Task: estimate the HSE06 result for a Pt-for-Ge substitution (PtGe) in Sr2GeO4 (space group P2_1/c) (1-in-4 replacement).
Answer: calculated largest energy gap near the Fermi level 1.977 eV, calculated HOMO-LUMO energy gap ΔEHL 1.715 eV, total magnetic moment per cell 2 Bohr magnetons and max. atomic spin moment ms 0.798 Bohr magnetons

Q: What does OFR2 give for a Pd-for-Al substitution (PdAl) in AgAlO2 (space group P6_3/mmc) (1-in-8 replacement) (remark: doubtful: the moment doesn't fit the electron count, so bands are partly filled on this k-mesh)?
A: The calculated largest energy gap near the Fermi level is 0.780 eV and the calculated HOMO-LUMO energy gap ΔEHL is 0.000 eV.
Experiment gives undoped AgAlO2 (Pna21) a band gap of 2.83 eV.

Task: estimate the HSE06 result for CuInBrI3 (space group P1).
Answer: calculated largest energy gap near the Fermi level 2.820 eV and calculated HOMO-LUMO energy gap ΔEHL 2.820 eV

Task: estimate the HISS result for a Ge-for-O substitution (GeO) (site 2 of 2) in SrNi4O8 (space group R-3m) (1-in-16 replacement).
Answer: calculated largest energy gap near the Fermi level 1.233 eV, calculated HOMO-LUMO energy gap ΔEHL 1.233 eV, total magnetic moment per cell 6 Bohr magnetons and max. atomic spin moment ms 1.748 Bohr magnetons

Task: estimate the HSEsol result for an In-for-Zr substitution (InZr) in Ruddlesden-Popper Ba2ZrO4 (1-in-5 replacement).
Answer: calculated largest energy gap near the Fermi level 4.206 eV, calculated HOMO-LUMO energy gap ΔEHL 0.544 eV, total magnetic moment per cell 1 Bohr magnetons and max. atomic spin moment ms 0.359 Bohr magnetons

Q: What does HSE06 give for a neutral Ca interstitial (Ca_i) in CaZnAsH (space group R-3m) (56-atom simulation cell) (remark: doubtful: the k-mesh, or the interpolation on it, may be too coarse)?
A: The calculated largest energy gap near the Fermi level is 1.414 eV, the total magnetic moment per cell is 2 Bohr magnetons and the max. atomic spin moment ms is 0.139 Bohr magnetons.

Task: estimate the r2SCAN result for a neutral Te-on-Se antisite in Cd5Se2Te3 (space group Imm2) (30-atom cell).
Answer: calculated largest energy gap near the Fermi level 1.011 eV and calculated HOMO-LUMO energy gap ΔEHL 1.011 eV
When undoped CdSe0.4Te0.6 (alloy) is measured, the band gap is 1.32 eV (minimum of gap versus composition).

Q: What does MS-B86bl give for a neutral interstitial He atom (He_i) in BaMnWO6 (space group P312) (27-atom simulation cell)?
A: The calculated largest energy gap near the Fermi level is 2.342 eV and the calculated HOMO-LUMO energy gap ΔEHL is 2.342 eV.

Task: estimate the B1WC result for B substituting for Ga (site 1 of 3) in Ga3Al5P7As (space group R3m) (1 in 9).
Answer: calculated largest energy gap near the Fermi level 2.149 eV and calculated HOMO-LUMO energy gap ΔEHL 2.149 eV

Q: What does PBEsol give for a Sr-for-Cd substitution (SrCd) in chalcopyrite CdSiAs2 (1-in-8 replacement)?
A: The calculated largest energy gap near the Fermi level is 0.525 eV and the calculated HOMO-LUMO energy gap ΔEHL is 0.525 eV.
As measured, undoped CdSiAs2 (chalcopyrite, I-42d) has a band gap of 1.55 eV.

Task: estimate the r2SCAN result for an Au-for-Si substitution (AuSi) in stishovite (SiO2) (space group P4_2/mnm) (1-in-16 replacement).
Answer: calculated largest energy gap near the Fermi level 3.533 eV and calculated HOMO-LUMO energy gap ΔEHL 0.996 eV
In the lab, undoped SiO2 (P42/mnm) shows an optical gap of 8.75 eV (single crystal, 290 K, optical absorption threshold).

Q: What does HSE06 give for P substituting for O in Li2O (space group Pnma) (1 in 16)?
A: The calculated largest energy gap near the Fermi level is 3.969 eV, the calculated HOMO-LUMO energy gap ΔEHL is 1.668 eV, the total magnetic moment per cell is 1 Bohr magnetons and the max. atomic spin moment ms is 0.409 Bohr magnetons.
Experiment gives undoped Li2O (Fm-3m) a band gap of 8.0 eV.

Q: What does PBE0+SOC give for a neutral O interstitial in Cd3HgSe2Te2 (space group Amm2) (32-atom cell)?
A: The calculated largest energy gap near the Fermi level is 1.458 eV and the calculated HOMO-LUMO energy gap ΔEHL is 1.458 eV.

Q: What does HSEsol give for CsBC4N4 (space group I4_1/a)?
A: The calculated largest energy gap near the Fermi level is 7.890 eV and the calculated HOMO-LUMO energy gap ΔEHL is 7.890 eV.

Q: What does r²SCAN+D3(BJ)-ATM give for a Sn-for-Cu substitution (SnCu) in chalcopyrite CuAlS2 (space group I-42d) (1-in-10 replacement)?
A: The calculated largest energy gap near the Fermi level is 1.398 eV and the calculated HOMO-LUMO energy gap ΔEHL is 0.000 eV.
As measured, undoped CuAlS2 (I-42d) has a band gap of 3.5 eV (optical absorption and thermoreflectance).

Task: estimate the sX-LDA result for an Ag-for-Cu substitution (AgCu) in chalcopyrite CuGaTe2 (10% Ag doping).
Answer: calculated largest energy gap near the Fermi level 1.375 eV and calculated HOMO-LUMO energy gap ΔEHL 1.375 eV
In the lab, undoped CuGaTe2 (I-42d) shows a band gap of 1.2 eV.